compound  space group  functional  calculated E_gap [eV]  observed
NaNi₄Zn₈  I4/mmm  DFT-r2SCAN  0.00  -
Hf₂TiN₃  I4/mmm  DFT-r2SCAN  0.00  -
AlGeTe₃  P3̄1m  an optimally tuned hybrid with spin-orbit coupling  1.63  -
LuZr  P-6m2  DFT-r2SCAN  0.00  -
calcium oxide (CaO)  Pm3̄m  r²SCAN+rVV10  3.25  CaO (rock-salt, Fm-3m): band gap = 7.09 eV
FeSi-type ruthenium monosilicide  P2₁3  evGW0  0.48  band gap = 0.26 eV (electrical transport)
BYF (BaY₂F₈)  C2/m  an optimally tuned hybrid with spin-orbit coupling  12.35  -
Ca4OSe3  Pmn21  DFT-HSE06  3.28  -